* Hf4Te3SH4Br4 (R3m): PET-OMat-S+D3(BJ) (machine-learned potential) atomic volume 20 Å^3/atom
* Hf2Si (I4/mcm), (100) surface plane, d_slab = 13.0 Å: HISS (remark: doubtful: it includes the strain energy of another functional's geometry) surface energy per unit area 2.9 J/m²
* tetragonal IrV, arsenic atom occupying an iridium lattice site, 1 of 16 replaced: DFT-LDA (remark: doubtful: it includes the strain energy of another functional's geometry) substitution energy 0.3 eV
* CuAgSr, thin film exposing the (11-20) face, ~11 Å thick, outermost Ag replaced by Au: HISS theoretical bandgap energy 0.0 eV
* MnNi2Zn (I4/mmm), (100) surface, 5.6 Å film: HSE12s theoretical bandgap energy 0.0 eV
* Ga3InAsSb3 (Cm), (010) surface plane, d_slab = 13.8 Å: BEEF-vdW (remark: doubtful) density of states within about 0.2 eV of the Fermi energy 0.399 states/eV per atom
* Zn2Au4YMg (R-3m), (11-20) surface plane, d_slab = 4.5 Å: BEEF-vdW (remark: doubtful: it includes the strain energy of another functional's geometry) surface energy per unit area 0.8 J/m²
* NbV2C2 (R-3m), (11-20) surface, 9.0 Å film: HSE06 hybrid DFT density of states within about 0.2 eV of the Fermi energy 0.453 states/eV per atom
* Ga2AlN3 (Pm): HSE12 theoretical widest DOS gap near the Fermi level EF 4.111 eV, theoretical gap between the highest occupied and lowest unoccupied levels 4.111 eV; vs expt.: Ga2AlN3 (alloy, P63mc): band gap 4.09 eV (film, photoluminescence peak)
* ZrIn3Y3Te8 (R-3m): DFT (PBEsol) second-order elastic constant C33 49.86 GPa, second-order elastic constant C44 28.40 GPa, Voigt-Reuss-Hill Poisson ratio ν_VRH 0.189
* AlCoIrTi (P4mm), (110) surface plane, d_slab = 10.6 Å: HSE03 WF 4.6 eV
* InBiO3 (Pnma): DFT (PBEsol) theoretical widest DOS gap near the Fermi level EF 2.448 eV, theoretical gap between the highest occupied and lowest unoccupied levels 2.448 eV
* Mo2WSn2S10 (P1), neutral antisite tungsten on the molybdenum sublattice, cell size N_atoms = 30: r2SCAN+rVV10 average outward relaxation of the first-neighbor shell around the defect -0.008 Å, maximum change in position of a host atom 0.018 Å
* CuAg3La4 (P4/mmm), (110) surface plane, d_slab = 13.1 Å: HSE03 (remark: doubtful) density of states within about 0.2 eV of the Fermi energy 0.849 states/eV per atom
* scheelite SrWO4 (I41/a): HSEsol theoretical widest DOS gap near the Fermi level EF 6.147 eV, theoretical gap between the highest occupied and lowest unoccupied levels 6.147 eV
* V2UO6 (P-31m): PET-OMat-S (machine-learned potential) atomic volume 12 Å^3/atom
* Ti4CO3 (Pm-3m): DFT (PBEsol) ΔEf -2.2 eV atom⁻¹
* Pd2BaGe (P63/mmc), neutral antisite palladium on the germanium sublattice, 32 atoms per supercell, pure elements as reference: HSE06 hybrid DFT (remark: doubtful: it includes the strain energy of another functional's geometry) energy of formation 0.8 eV
* Pd2Co (I4/mmm), neutral palladium vacancy, cell size N_atoms = 27: DFT (PBEsol) density of states within about 0.4 eV of the Fermi energy 1.100 states/eV per atom, spin polarisation in the vicinity of the Fermi level -63.70 %, total spin moment ms of the cell 23.96 μB, largest on-site spin moment 2.093 μB
* IrTa (Pmma), gold atom occupying an iridium lattice site (site 1 of 2), 1 of 12 replaced: DFT-LDA (remark: doubtful: it includes the strain energy of another functional's geometry) substitution energy 1.1 eV
* Al3Ga2PAs4 (R3m), neutral antisite arsenic on the phosphorus sublattice, 70 atoms per supercell, pure elements as reference: DFT (PBEsol) energy of formation 0.1 eV
* Y4SiAs2Se (I-4m2), (100) surface, 14.3 Å film: DFT-LDA (remark: doubtful: it includes the strain energy of another functional's geometry) surface energy per unit area 0.9 J/m²
* Zn2Pd9Hf (P4/mmm), gold atom occupying a palladium lattice site (site 3 of 4), 1 of 18 replaced: r2SCAN meta-GGA substitution energy -0.1 eV
* NbTa2HfC4 (R3m), (11-20) surface plane, d_slab = 7.9 Å: v2-sregTM WF 3.8 eV
* TaPd5Zn4 (P4/mmm), (110) surface, 4.0 Å film: DFT (PBEsol) density of states within about 0.2 eV of the Fermi energy 0.583 states/eV per atom
* MnGa4 (Im-3m), Pt substituting for Mn, 1 in 8: r2SCAN+rVV10 density of states within about 0.4 eV of the Fermi energy 0.340 states/eV per atom, spin polarisation in the vicinity of the Fermi level 20.00 %, largest on-site spin moment 2.146 μB
* laitakarite (Bi4Se2S), neutral antisite bismuth on the selenium sublattice, cell size N_atoms = 28: r2SCAN+D3(BJ) average outward relaxation of the first-neighbor shell around the defect -0.009 Å, maximum change in position of a host atom 0.226 Å
* InGa5Al2N8 (P-42m), neutral Al vacancy (site 2 of 2), 32-atom cell: r2SCAN meta-GGA average outward relaxation of the first-neighbor shell around the defect 0.298 Å, maximum change in position of a host atom 0.298 Å
* Nb2Ta2As7P (P1): DFT (PBEsol) atomic volume 17 Å^3/atom
* MnPbNa2Br6 (R3), neutral antisite lead on the bromine sublattice (site 2 of 2), 30 atoms per supercell, pure elements as reference: HSE06 hybrid DFT (remark: doubtful: it includes the strain energy of another functional's geometry) energy of formation 4.3 eV
* Ir2CaB2 (Fddd): rMS-RPBEl density of states within about 0.2 eV of the Fermi energy 0.160 states/eV per atom
* GaO (P41212), (001) surface plane, d_slab = 9.0 Å: DFT (PBEsol) surface energy per unit area 1.6 J/m²